compound & space group & case & observed & theory & remark & result \\
\hline
NbSnTe$_4$ & - & sheet & - & r²SCAN & - & mean distance to the nearest neighbour 2.840 Å; height between the outermost atoms 3.705 Å; lattice constant a 3.779 Å; lattice constant b 7.169 Å; mean distance from the Sn site to its 6 nearest neighbours 3.082 Å \\
ordered Sn$_{0.5}$Ge$_{3.5}$C & I$\bar{4}$m2, #119 & under uniaxial strain of -0.75% in the [100] direction & - & r²SCAN & - & energy relative to the unstrained cell 0.323 meV/atom; uniaxial stress, positive in tension -0.827 GPa \\
Re$_5$Fe & Cmmm, #65 & - & - & EV93 & - & density of states within about 0.2 eV of the Fermi level 0.848 states/eV per atom; spin polarisation near the Fermi level -2.03 %; largest spin moment on one atom 1.849 μB \\
NbMo3 & Immm & - & - & r²SCAN & - & density of states within about 0.2 eV of the Fermi level 0.480 states/eV per atom; mean Fermi velocity 7.820 10⁵ m/s \\
Ga5Al3As8 & R3m & R3m order with 12% unlike pairs & - & SevenNet-l3i5 (machine-learned potential) & - & formation energy -0.41 eV per atom \\
Ag7Ge & Fm-3m & - & - & N12-SX & - & calculated band gap 0.00 eV \\
Sr2Fe3O3S2 & Pbam & - & ordered moment = 3.6 μB (for Fe, 2 K, neutron powder diffraction) & r²SCAN & - & density of states within about 0.4 eV of the Fermi level 0.268 states/eV per atom; spin polarisation near the Fermi level -55.50 %; largest spin moment on one atom 3.494 μB \\
TaNbO & P4mm, #99 & - & - & LDA & - & density of states within about 0.2 eV of the Fermi level 0.598 states/eV per atom \\
Nb$_2$MoSe$_4$Te$_2$ & P3m1, #156 & - & - & rVV10 & - & formation energy -0.58 eV per atom \\
VFe2Ni5 & I4/mmm & - & - & GGA-PBEsol & doubtful & density 8.761 g/cm³; mean distance to the nearest neighbour 2.458 Å; lattice constant a 4.917 Å; lattice constant c 7.152 Å; mean distance from the V site to its 12 nearest neighbours 2.482 Å \\
CdBi2O6 & P-31m & - & - & r2SCAN+rVV10 & doubtful: it includes the strain energy of another functional's geometry & formation energy -1.04 eV per atom \\
Sm$_2$Ir$_3$PdSi$_4$ & P$\bar{4}$m2, #115 & - & - & SevenNet-0 (machine-learned potential) & - & shear modulus (Hill average) 28.45 GPa; Young's modulus (Hill average) 80.55 GPa; elastic constant C11 193.9 GPa; elastic constant C12 130.5 GPa; elastic constant C13 144.1 GPa; elastic constant C33 217.5 GPa \\